DFT results

Hf2NiGe2 (space group No. 12), (0 1 0) surface plane, 7.8 Å thick layer by SG4 -> density of states within about 0.2 eV of the Fermi energy 0.777 states/eV per atom
KNa4I5 (space group No. 71), (1 0 0) surface plane, 4.6 Å thick layer by HSE06 -> surface energy γ 0.16 J m-2
Sr2NiO3Cl, (100) film, about 8 Å thick, with Mn for the outermost Ni by HSE12 -> total magnetic moment per atom 0.36 Bohr magnetons per atom
Ga3AlSb2As2 (space group No. 38) by PBEsol -> heat of formation -0.20 eV per atom
CsMgI3 (space group No. 194), (10-10) surface plane, 14.1 Å thick layer by sX-LDA -> theoretical lowest direct bandgap 3.907 eV; vs expt.: bulk CsMgI3 (CsNiCl3 type, P63/mmc): band gap = 4.8 eV (approximate value)
ZrTi2Pt3Si3 (space group P3m1), (11-20) surface, 8.4 Å film by SevenNet-0 (machine-learned potential) -> surface energy γ 1.41 J m-2
RhPt3 (space group P4/mmm), (110) surface, 5.8 Å film by r2SCAN -> surface energy γ 2.17 J m-2
SrAu2SiSe4 (space group No. 23), (0 1 0) surface plane, 7.7 Å thick layer by PBEsol -> surface energy γ 0.33 J m-2
W2MoAl3N6 (space group No. 156), neutral W vacancy (site 1 of 2), supercell of 48 atoms by HSE06 (remark: doubtful: the cells may differ in a second way, such as a distortion that only some of them made, so their differences needn't come from the stated change) -> density of states within about 0.4 eV of the Fermi energy 0.172 states/eV per atom, electron spin polarization in an energy window around EF -11.85 %, net magnetic moment of the simulation cell (spin only) 1.372 μ_B, largest local magnetic moment (spin contribution) 0.421 μ_B
BaPdSiGe2 (space group No. 107), (1 0 0) surface plane, 4.5 Å thick layer by r2SCAN -> mean nearest-neighbor separation 2.654 Å, extent of the slab's atomic coordinates along the surface normal 2.986 Å, closest atom–atom distance 2.439 Å
Cd2HgS3 (space group P1) by BEEF-vdW -> theoretical maximum gap around the Fermi energy 0.644 eV, theoretical energy gap between occupied and unoccupied states 0.644 eV
HfW3C4 (space group No. 2), Zr substitutional on W (site 2 of 2), site fraction 1/12 by HSE06 (remark: doubtful: the cells may differ in a second way, such as a distortion that only some of them made, so their differences needn't come from the stated change) -> density of states within about 0.4 eV of the Fermi energy 0.219 states/eV per atom
NiAgCu3 (space group No. 160), (11-20) surface plane, 7.8 Å thick layer by r2SCAN+rVV10 -> work function φ 4.34 eV
VSnGe (space group No. 153) by PBEsol -> mixing energy relative to VGe2 and VSn2 in the P6222 structure 51.52 meV/atom, Poisson's ratio νH in the Hill approximation 0.246, vL (polycrystal) 5.289 km s⁻¹, speed of sound (shear waves, polycrystal) 3.069 km s⁻¹, θD from elastic constants 396.9 K
In6AsSb5 (space group No. 99), Sn substitutional on In (next to 2 In and 8 Sb), site fraction 1/12 by HSE06 (remark: doubtful) -> substitution energy 0.63 eV
La2Ni3Si2 (space group No. 12) by SCAN+rVV10 -> theoretical bandgap energy 0.00 eV
AuO (space group No. 88), (1 1 0) surface plane, 7.2 Å thick layer by r2SCAN -> mean nearest-neighbor separation 2.002 Å, extent of the slab's atomic coordinates along the surface normal 6.368 Å, closest atom–atom distance 1.924 Å
Na3ErCl6 (space group No. 14) by MS0 -> largest local magnetic moment (spin contribution) 2.912 μ_B
FeOBr (space group P2/c), neutral Br interstitial, 24-atom cell by vdW-DF-cx (remark: doubtful) -> largest local magnetic moment (spin contribution) 3.660 μ_B
NaLiTe (space group P4/nmm), (100) surface, 6.7 Å film by r2SCAN+rVV10 -> valence band maximum below the vacuum level 4.77 eV
VMoO5 (space group No. 8), (0 1 0) surface plane, 3.7 Å thick layer by HSE06 -> theoretical bandgap energy 2.56 eV; vs expt.: bulk VMoO5 (P4/n): optical gap = 0.9 eV (direct allowed plot, lower of two edges, photoacoustic spectroscopy)
InAl5As6 (space group No. 5), Mg substitutional on In, site fraction 1/4 by PBEsol+D3 -> theoretical maximum gap around the Fermi energy 1.408 eV, theoretical energy gap between occupied and unoccupied states 0.000 eV
AgGaTe2 (space group Pmn21) by PET-OMat-S (machine-learned potential) -> mean atomic volume 32.1 Å3/atom; vs expt.: AgGaTe2 (I-42d): volume = 29.51 Å³/atom (diffraction)
In2GaTe2Se (space group No. 107), (1 0 0) surface plane, 8.4 Å thick layer by PBEsol -> density of states within about 0.2 eV of the Fermi energy 0.382 states/eV per atom